Formula, Space group, System, Theory, Remark, Result, experiment
beta-silicon nitride, -, "(0001) facet, thickness t = 4.4 Å", DFT (PBEsol), -, calculated direct band gap 1.299 eV, "bulk Si3N4 (cubic spinel, Fd-3m): band gap 4.8 eV (powder, soft X-ray absorption and emission spectroscopy)"
zinc-blende indium antimonide, -, "neutral In_i, In-rich environment, 32 atoms per supercell", DFT-LDA, doubtful: it includes the strain energy of another functional's geometry, formation energy 0.62 eV, -
6H-ZnSe, P63mc, "Li substituting for Zn (site 1 of 3), 1 in 18", PET-OMat-S (machine-learned potential), -, substitutional energy -0.28 eV, -
PtTe, "R-3m, No. 166", "2D sheet, layer number N = 1", SevenNet-l3i5 (machine-learned potential), doubtful: it includes the strain energy of another functional's geometry, E_f -0.35 eV atom⁻¹, -
PtAgCu2, Pmm2, "(110) surface, 6.6 Å film", r2SCAN meta-GGA, -, γ_surf 1.29 J m⁻², -
bcc Fe, Im-3m, "(110) surface, 13.8 Å film", DFT-LDA, -, work function Φ 4.91 eV, work function 5.12 eV ((110) face)
cubic germanium telluride, -, "(100) facet, thickness t = 18.0 Å", DFT-LDA, "doubtful: the cells may differ in a second way, such as a distortion that only some of them made, so their differences needn't come from the stated change", electron affinity χ 4.05 eV, "GeTe (R3m): electron affinity 4.2 eV (2e+20 carriers per cm³, from Al-Al2O3-GeTe junction, tunnelling)"
Ti3C2F, "P-4m2, No. 115", "N_C, 1 in every 8 substituted", DFT (PBE), doubtful: it includes the strain energy of another functional's geometry, substitutional energy -1.78 eV, -
ordered Sc0.75In0.25N, "Fmmm, No. 69", "S_N (site 2 of 3), 1 in every 16 substituted", DFT (PBEsol), -, calculated largest eigenvalue gap in the neighborhood of the Fermi level 0.709 eV; calculated HOMO-LUMO gap 0.000 eV, -
Mg4SSe3, R3m, "Sb substituting for Se (site 1 of 3), 1 in 12", MS2, doubtful: it includes the strain energy of another functional's geometry, substitutional energy 3.71 eV, -
NiAs-type titanium monosulfide, -, -, DFT (PBE), doubtful: it includes the strain energy of another functional's geometry, E_f -1.49 eV atom⁻¹, formation enthalpy -65 kcal/mol (298 K)
AlFeBi2O6, "R3, No. 146", -, DFT (PBE), -, V/N 12.3 Å³ per atom, -